Calculated properties

Q: What does DFT (PBEsol) give for Rb2CdZnF6 in #225?
A: The Poisson's ratio (Hill average) is 0.315, the longitudinal speed of sound in a polycrystal is 4.727 km/s, the transverse speed of sound in a polycrystal is 2.454 km/s and the elastic Debye temperature is 328.4 K.

Task: estimate the PET-MAD-S 1.6 (machine-learned potential) result for Rb3WS4 in #217.
Answer: Poisson's ratio (Hill average) 0.268

As measured, TiIrGe (Pnma) has a Debye temperature of 399 K (polycrystal, calorimetric, T^3 term of low-temperature specific heat).
Task: estimate the PET-OMAD-S (machine-learned potential) result for TiIrGe in F-43m.
Answer: Poisson's ratio (Hill average) 0.427, longitudinal speed of sound in a polycrystal 4.414 km/s, transverse speed of sound in a polycrystal 1.577 km/s and elastic Debye temperature 207.2 K

Task: estimate the DFT-LDA result for La3Ge in #221.
Answer: Poisson's ratio (Hill average) 0.279, longitudinal speed of sound in a polycrystal 3.543 km/s, transverse speed of sound in a polycrystal 1.961 km/s and elastic Debye temperature 217.2 K

Q: What does DFT (PBEsol) give for RuCu2 in #71?
A: The Poisson's ratio (Hill average) is 0.361, the longitudinal speed of sound in a polycrystal is 5.396 km/s, the transverse speed of sound in a polycrystal is 2.515 km/s and the elastic Debye temperature is 366.5 K.

Task: estimate the DFT (PBEsol) result for BaRaCaSO6 in #216.
Answer: Poisson's ratio (Hill average) 0.264, longitudinal speed of sound in a polycrystal 5.761 km/s, transverse speed of sound in a polycrystal 3.263 km/s and elastic Debye temperature 459.2 K

When BaF2 (Fm-3m) is measured, the Poisson's ratio is 0.31 (fluorite), the longitudinal speed of sound is 4.342 km/s (fluorite, 298 K, Hill average, pulse superposition), the transverse speed of sound is 2.28 km/s (fluorite, polycrystal) and the Debye temperature is 282 K (cubic).
Q: What does r2SCAN meta-GGA give for cubic BaF2 in Fm-3m (started as fluorite)?
A: The Poisson's ratio (Hill average) is 0.317, the longitudinal speed of sound in a polycrystal is 4.428 km/s, the transverse speed of sound in a polycrystal is 2.292 km/s and the elastic Debye temperature is 282.6 K.

Q: What does DFT (PBEsol) give for KSrPdAg in #38?
A: The Poisson's ratio (Hill average) is 0.283, the longitudinal speed of sound in a polycrystal is 2.905 km/s, the transverse speed of sound in a polycrystal is 1.599 km/s and the elastic Debye temperature is 172.5 K.

Q: What does DFT (PBEsol) give for Mg3NF3 in #221?
A: The Poisson's ratio (Hill average) is 0.199, the longitudinal speed of sound in a polycrystal is 8.503 km/s, the transverse speed of sound in a polycrystal is 5.214 km/s and the elastic Debye temperature is 778.5 K.

Task: estimate the HISS result for NbW2Mo in F-43m.
Answer: Poisson's ratio (Hill average) 0.311, longitudinal speed of sound in a polycrystal 5.671 km/s, transverse speed of sound in a polycrystal 2.969 km/s and elastic Debye temperature 392.1 K

Task: estimate the DFT (PBEsol) result for Fe3CoNi2Zn2N2 in #69.
Answer: Poisson's ratio (Hill average) 0.294, longitudinal speed of sound in a polycrystal 6.110 km/s, transverse speed of sound in a polycrystal 3.298 km/s and elastic Debye temperature 504.6 K

Q: What does DFT (PBEsol) give for antiperovskite La3AlC?
A: The Poisson's ratio (Hill average) is 0.253, the longitudinal speed of sound in a polycrystal is 4.369 km/s, the transverse speed of sound in a polycrystal is 2.514 km/s and the elastic Debye temperature is 276.9 K.

Task: estimate the DFT (PBEsol) result for TaW2Mo in Pm.
Answer: Poisson's ratio (Hill average) 0.306, longitudinal speed of sound in a polycrystal 5.201 km/s, transverse speed of sound in a polycrystal 2.751 km/s and elastic Debye temperature 363.3 K

Task: estimate the r2SCAN meta-GGA result for Mg2CoAg in #123.
Answer: Poisson's ratio (Hill average) 0.275, longitudinal speed of sound in a polycrystal 5.055 km/s, transverse speed of sound in a polycrystal 2.816 km/s and elastic Debye temperature 374.3 K

Q: What does HSE06 hybrid DFT give for NbIrCoAl in #216?
A: The Poisson's ratio (Hill average) is 0.298, the longitudinal speed of sound in a polycrystal is 5.807 km/s, the transverse speed of sound in a polycrystal is 3.113 km/s and the elastic Debye temperature is 425.8 K.

Q: What does DFT (PBEsol) give for Lu2AuCuGe2 in #156?
A: The Poisson's ratio (Hill average) is 0.268, the longitudinal speed of sound in a polycrystal is 4.057 km/s, the transverse speed of sound in a polycrystal is 2.285 km/s and the elastic Debye temperature is 286.8 K.